Computed values

| compound | space group | system | theory | remark | result | expt. |
|---|---|---|---|---|---|---|
| Na₂HgSiO₄ | No. 121 | - | r2SCAN | without LO-TO splitting | top zone-centre optical mode 879 cm-1 | - |
| InGaTeO6 | P321 | - | r2SCAN | - | bulk modulus 181 GPa | - |
| cubic spinel CuIn₅S₈ | - | - | HSE06 | - | theoretical smallest direct band-gap energy Eg,dir 1.17 eV; bandgap calculated with spin–orbit coupling (SOC) 1.08 eV | CuIn5S8 (alloy, Fd-3m): smallest direct gap = 1.62 eV (300 K, photoresponse edge of a surface barrier), band gap = 1.35 eV (0 K, intrinsic resistivity and Hall effect) |
| ScCrOTe₂ | No. 2 | - | r2SCAN | - | crystal density 5.60 g/cm3; decomposition energy ΔEd (compound minus competing phases) 139 meV per atom; atomization energy per atom 4.60 eV/atom | - |
| Li2Ca2Si5O13 | P-1 | - | r2SCAN | - | crystal density 2.74 g/cm3; decomposition energy ΔEd (compound minus competing phases) 5 meV per atom; atomization energy per atom 6.13 eV/atom | - |
| AgZn₂GaS₄ | No. 31 | - | r2SCAN | - | crystal density 4.41 g/cm3; decomposition energy ΔEd (compound minus competing phases) 8 meV per atom; atomization energy per atom 3.34 eV/atom | - |
| Cs₂P₃ | No. 69 | - | HSEsol | - | volume per atom 34.8 Å3/atom | volume = 35.29 Å³/atom (diffraction) |
| olivine-type Mg₂SiS₄ | - | - | r2SCAN | - | BTE-calculated LTC along the a axis at 300 K using r2SCAN 3.21 W/(m K); phonon thermal conductivity along b at 300 K from r²SCAN Boltzmann transport calculations 4.30 W/(m K); c-axis lattice thermal conductivity at 300 K from the Boltzmann transport equation with r2SCAN 6.55 W/(m K); phonon mean-free-path at a normalised accumulated thermal conductivity of 0.5 at 300 K (Peierls–Boltzmann equation, r²SCAN) 29.3 nm; isotopically pure average lattice thermal conductivity at 300 K (r2SCAN, BTE) 4.77 W/(m K); relative weight of four-phonon processes in the scattering of heat-conducting phonons at 300 K (r2SCAN Boltzmann transport) 6.0 % | - |
| BaZnPb | No. 194 | - | r2SCAN+rVV10 | - | shear modulus 27 GPa; elastic modulus (E) 64 GPa | - |
| ThTi₂O₆ | No. 15 | - | r2SCAN | - | shear modulus 73 GPa; elastic modulus (E) 193 GPa | - |
| K₂LiGaF₆ | No. 225 | temperature: 300 | Boltzmann equation in PET-MAD, on a structure that the potential relaxed and DFT didn't | - | directionally averaged lattice contribution to the thermal conductivity at 300 K (MLFF + BTE) 2.43 W/(m K); MLIP-BTE lattice thermal conductivity κL in the best-conducting direction at 300 K 2.43 W/(m K); κL along the lowest-κ direction at 300 K (MLIP, BTE) 2.43 W/(m K); ratio of largest to smallest principal lattice thermal conductivity at 300 K from the phonon Boltzmann equation with a machine-learnt potential 1.00; orientation-averaged phonon thermal conductivity at 300 K excluding phonon-isotope scattering (BTE with MLIP force constants) 2.43 W/(m K); average phonon linewidth as a percentage of frequency at 300 K from a BTE calculation with a machine learning potential (MLP) 4.75 % | - |
| Nb₄CN₃ | No. 166 | - | r2SCAN | - | shear modulus 148 GPa; elastic modulus (E) 379 GPa | - |
| CuHgS₂ | No. 122 | - | r2SCAN | - | magnetic moment 0.00 μ_B/atom | - |
| SnSb₂O₅ | No. 62 | - | r2SCAN+rVV10 | - | volume per atom 15.2 Å3/atom | - |
| Ca₃YMn₃O₃(BO₃)₄ | No. 6 | - | Meep, on r2SCAN+U with the gap of HSE06 | - | extinction ratio of the wire grid at 193 nm 5.5 dB; transmission of the wire grid at 193 nm 69 % | - |
| CaBi4O9 | P2/c | - | r2SCAN | - | BTE-calculated LTC along the a axis at 300 K using r2SCAN 1.45 W/(m K); phonon thermal conductivity along b at 300 K from r²SCAN Boltzmann transport calculations 1.37 W/(m K); c-axis lattice thermal conductivity at 300 K from the Boltzmann transport equation with r2SCAN 1.79 W/(m K); phonon mean-free-path at a normalised accumulated thermal conductivity of 0.5 at 300 K (Peierls–Boltzmann equation, r²SCAN) 18.9 nm; isotopically pure average lattice thermal conductivity at 300 K (r2SCAN, BTE) 1.55 W/(m K); relative weight of four-phonon processes in the scattering of heat-conducting phonons at 300 K (r2SCAN Boltzmann transport) 10.7 % | - |